Simulation summary

AgNbO3 in P4/mbm | HSE06@PBE | theoretical smallest direct gap: 2.813 eV; vs experiment: AgNbO3 (Pbcm): band gap 2.8 eV (polycrystal, UV-vis absorption)
berndtite (tin disulfide) in P3̄m1, No. 164, -2.4% biaxial (0001) strain at constant perpendicular cell length | DFT-LDA | theoretical smallest direct gap: 1.854 eV; vs experiment: unstrained SnS2 (P-3m1): smallest direct gap 2.88 eV (optical measurement)
In₂GeSnO₇ in Cm, No. 8 | HSE06@PBE | theoretical smallest direct gap: 3.442 eV
La₂S₂Te in P3̄m1, No. 164, same cell size and shape as Nd₂S₂Te | HSEsol | theoretical smallest direct gap: 2.927 eV